Calculations on hexagonal GeO2 (uniaxially strained by -0.8% along [1-100]) with mBEEF yield an E(ε) − E(0) of 1.243 meV atom⁻¹ and a σ (uniaxial, tension positive) of -1.120 GPa.
Calculations on Al1 Au2 B1 Se4 (space group I-4, No. 82) with AK13 (remark: doubtful) yield an average ε∞ of 8.538 and a zero-frequency electronic refractive index (directional average) of 2.922.
With HSE06 hybrid DFT, we obtain for Ag1 Cu1 Hf2 (space group P4/mmm, No. 123) (remark: doubtful: it includes the strain energy of another functional's geometry) a formation energy per atom of 0.09 eV per atom.
With PET-OMAD-S (machine-learned potential), we obtain for CdTl4P4S (space group R3m) (on the lattice of CdIn4P4S) a lowest ω_opt(Γ) (< 0 if imaginary) of 25.19 cm^-1.
With PET-MAD-S 1.6 (machine-learned potential), we obtain for Cl1 Cs1 I6 (space group R-3m, No. 166) an atomic volume of 46.7 A^3/atom.
Experimentally, Sr1 Te1 (Fm-3m) at ambient pressure has a smallest direct gap of 3.6 eV (optical spectroscopy). With DD-r2SCANH, we obtain for Sr1 Te1 (space group P6_3/mmc, No. 194) (external pressure of 6 GPa) a computed Eg^dir of 3.072 eV.
Calculations on ZrNbAl6 (space group Cmmm) with DFT-LDA yield an atomic volume of 16.1 A^3/atom.
Calculations on B5P2AsSb2 (space group C2) with DFT (PBEsol) yield a hole effective mass mh* harmonically averaged over directions of 0.275 m_e, a Voigt–Reuss–Hill shear modulus of 120.0 GPa, a Hill-averaged Young's modulus of 277.6 GPa, a VRH Poisson's ratio of 0.157, a HV (empirical estimate) of 18.11 GPa and a vL (polycrystal) of 7.611 km s⁻¹.
With HSE06 hybrid DFT, we obtain for Ca3 Ge1 O5 (space group P-43m, No. 215) a computed bandgap of 4.06 eV.
Calculations on Ir1 La1 Sb2 (space group P4/nmm, No. 129) with BEEF-vdW yield a density of states within about 0.2 eV of the Fermi energy of 0.658 states/eV per atom.
With DFT (PBEsol), we obtain for F6 Na1 Ta1 (space group P4_2/mcm, No. 132) (remark: without LO-TO splitting) a highest optical phonon frequency at Γ of 677 cm^-1.
With DFT (PBEsol), we obtain for Hf2 O8 Si1 Sn1 (space group Cmm2, No. 35) (remark: doubtful: two programs disagree under PBEsol) an orientation-averaged phonon thermal conductivity at room temperature of 7.998 W/(m·K) and a mean phonon thermal conductivity κph at room temperature, excluding phonon-isotope scattering of 8.039 W/(m·K).
Calculations on LiTiPdIn (space group F-43m) with SCAN yield an effective mass of electrons of 1.65 m_e.
With DFT (PBEsol), we obtain for Ga2 Mg6 N1 (space group Fm-3m, No. 225) a room-temperature resistivity of 16.4 μΩ-cm.
With r2SCAN meta-GGA, we obtain for K2HfCl2I4 (space group C2/m) (+2.4% uniaxial strain along [001], other dimensions held) an average ε∞ of 3.415 and a zero-frequency electronic refractive index (directional average) of 1.848.
In the lab, unstrained MnAl (τ, P4/mmm) shows an ordered moment of 1.94 μB (for Mn). Calculations on tau-MnAl (space group P4/mmm, No. 123) (uniaxial strain ∥ [100]: +1%, transverse dimensions constant) with r2SCAN+rVV10 yield a density of states within about 0.2 eV of the Fermi energy of 0.516 states/eV per atom, a mean magnitude of the group velocity on the Fermi surface of 5.315 10⁵ m/s, a spin polarization near EF of -45.44 %, a maximum site-projected spin moment of 2.877 μB, an E(ε) − E(0) of 1.209 meV atom⁻¹ and a σ (uniaxial, tension positive) of 2.795 GPa.
Calculations on Ca2Al2Se5 (space group P-3m1) (+1.5% biaxial strain in the (0001) plane) with HISS yield a computed Eg^dir of 2.051 eV.
With DFT (PBEsol), we obtain for S7 Sc2 Si2 (space group C2/m, No. 12) a lowest ω_opt(Γ) (< 0 if imaginary) of -161.5 cm^-1, an average ε∞ of 7.657 and a zero-frequency electronic refractive index (directional average) of 2.767.
Calculations on Ga1 Ir2 Pd1 (space group P4/mmm, No. 123) (fixed Ir2NiGa cell) with PBEsol+DMFT yield a largest lasting magnetic moment of any d shell in the paramagnetic regime of 0.042 μB, a largest equal-time local magnetic moment of any d shell of 0.846 μB and a mass enhancement m*/m of 1.019.
With HSE06 hybrid DFT, we obtain for B3 In2 P2 Sb3 (space group Imm2, No. 44) (fixed In2B3As2Sb3 cell) a computed bandgap of 0.00 eV.
With PET-OMAD-S (machine-learned potential), we obtain for Pb6 S1 Se3 Te2 (space group C2/m, No. 12) a Voigt–Reuss–Hill shear modulus of 21.49 GPa, a Hill-averaged Young's modulus of 55.84 GPa, a VRH Poisson's ratio of 0.299, a vL (polycrystal) of 3.016 km s⁻¹, a polycrystalline transverse sound velocity of 1.614 km s⁻¹ and a θD from elastic constants of 173.4 K.
With DFT (PBEsol), we obtain for Cu1 Ge1 P2 (space group I-42d, No. 122) a room-temperature resistivity of 29.4 μΩ-cm.
With r2SCAN+SOC, we obtain for Au2 Mg3 Pt1 (space group P4/mmm, No. 123) an atomic volume of 16.7 A^3/atom.
Calculations on Al1 In1 N1 Sb1 (space group P222_1, No. 17) with MACE-MPA-0 (machine-learned potential) (remark: without LO-TO splitting) yield a highest optical phonon frequency at Γ of 589 cm^-1.
With PET-OMAD-S (machine-learned potential), we obtain for In3 N8 Sc5 (space group Immm, No. 71) an incompressibility of 188 GPa.
Calculations on Sr2H2BrI (space group P4mm) with HSE06 hybrid DFT yield a formation energy per atom of -1.44 eV per atom.
Experiment gives TiCo2Al (Fm-3m) a net moment of 0.185 μB/atom. With HSE06 hybrid DFT, we obtain for Heusler TiCo2Al (remark: doubtful) a net spin moment of 0.25 μB per atom.
Calculations on Cu1 In1 Y2 (space group Fm-3m, No. 225) with DFT (PBEsol) yield an atomic volume of 23.3 A^3/atom.
Calculations on C1 Lu2 N2 O2 (space group P6_3/mmc, No. 194) with r2SCAN meta-GGA yield a hole effective mass mh* harmonically averaged over directions of 2.428 m_e.
With DFT (PBEsol), we obtain for V4CrNi (space group P4/mmm) (remark: without LO-TO splitting) a highest optical phonon frequency at Γ of 312 cm^-1.
Calculations on Ni1 Ru5 (space group P-6m2, No. 187) (uniaxially strained by +2.4% along [1-100]) with HSE06 hybrid DFT yield a density of states within about 0.2 eV of the Fermi energy of 0.674 states/eV per atom, an E(ε) − E(0) of 10.63 meV atom⁻¹ and a σ (uniaxial, tension positive) of 11.08 GPa.
Calculations on Nb1 Ta1 W4 (space group Cmm2, No. 35) with SCAN yield a density of states within about 0.2 eV of the Fermi energy of 0.487 states/eV per atom.